Within SevenNet-l3i5 (machine-learned potential), ZrCu₂Sr₂Se₅ (space group #12) is found to have a compression modulus of 47 GPa.
Ag₃NiO₆ (space group #65) (fixed NiCu₃O₆ cell) was studied in r²SCAN, where its near-Fermi-level density of states (DOS, window half-width ≈ 0.2 eV) equals 0.680 states/eV per atom.
TlTiBr₆ (space group #148) was studied in LDA, where its calculated E_gap equals 0.00 eV.
wolframite TaInO₄ ((001)-plane biaxial strain: +0.5%) was studied in GGA-PBEsol, where its V/N equals 12.2 A^3/atom. When unstrained TaInO4 (P2/c) is measured, the volume is 11.98 Å³/atom (diffraction).
AlFeRu₂ (space group #225) ((110)-plane biaxial strain: -0.8%) was studied in r²SCAN (remark: not the ground state), where its total magnetic moment per atom equals 0.80 Bohr magnetons per atom.
PtSn₂S₃Se₃ (space group #156) ((0001)-plane biaxial strain: -0.8%) was studied in HSE06+D3, where its calculated Eg (direct) equals 1.948 eV, its energy difference ΔE with respect to the unstrained lattice equals 1.582 meV atom⁻¹ and its average in-plane normal stress (+ tensile, − compressive) equals -1.362 GPa.
Cd₃Mg₃S₄Se₂ (space group #156) ((0001) in-plane biaxial strain of +3%, no out-of-plane cell relaxation) was studied in HSE, where its average distance from each atom to its closest neighbor equals 2.572 angstrom, its minimum first-shell distance around Mg equals 2.484 angstrom and its largest Mg–ligand distance in the first coordination shell equals 2.626 angstrom.
Ta3Ir4Al (space group P4/mmm) was studied in N12-SX, where its calculated E_gap equals 0.00 eV.
TiAg₃F₇ (space group #8) was studied in GGA-PBEsol, where its V/N equals 14.3 A^3/atom.
Ni₉LaSi₂ (space group #141) was studied in GGA-PBE, where its ΔEf equals -0.47 eV/atom.
Within PET-OMat-S (machine-learned potential), bcc Ar (space group Im-3m) (remark: doubtful: it includes the strain energy of another functional's geometry) is found to have a ΔE vs. FCC of 4.27 meV atom⁻¹.
Within r2SCAN+D3(BJ), rhombohedral Bi2Se3 (space group R-3m) (-1.5% uniaxial strain along [1-100]) is found to have a calculated E_gap of 0.65 eV. In experiments on unstrained Bi2Se3 (tetradymite, R-3m), the band gap is 0.27 eV (298 K).
Within r²SCAN, In₂AgAu₂Ni₃ (space group #38) is found to have a density of 12.07 g/cm3, an average distance from each atom to its closest neighbor of 2.745 angstrom, a unit cell dimension a of 4.446 angstrom, a lattice parameter b of 5.720 angstrom, a unit-cell parameter c of 9.815 angstrom and an average distance from the In site to its 12 nearest neighbors of 2.808 angstrom.
Within GGA-PBEsol, Ga₅CoU (space group #123) ((001) in-plane biaxial strain of +1.5%, no out-of-plane cell relaxation) is found to have a near-Fermi-level density of states (DOS, window half-width ≈ 0.2 eV) of 0.656 states/eV per atom, an energy difference ΔE with respect to the unstrained lattice of 6.261 meV atom⁻¹ and an average in-plane normal stress (+ tensile, − compressive) of 3.906 GPa.
Pd₆MnTa (space group #123) was studied in LDA, where its total magnetic moment per atom equals 0.56 Bohr magnetons per atom.
Within optPBE-vdW, Ba₄SnGeBi₄ (space group #8) is found to have a calculated E_gap of 0.00 eV.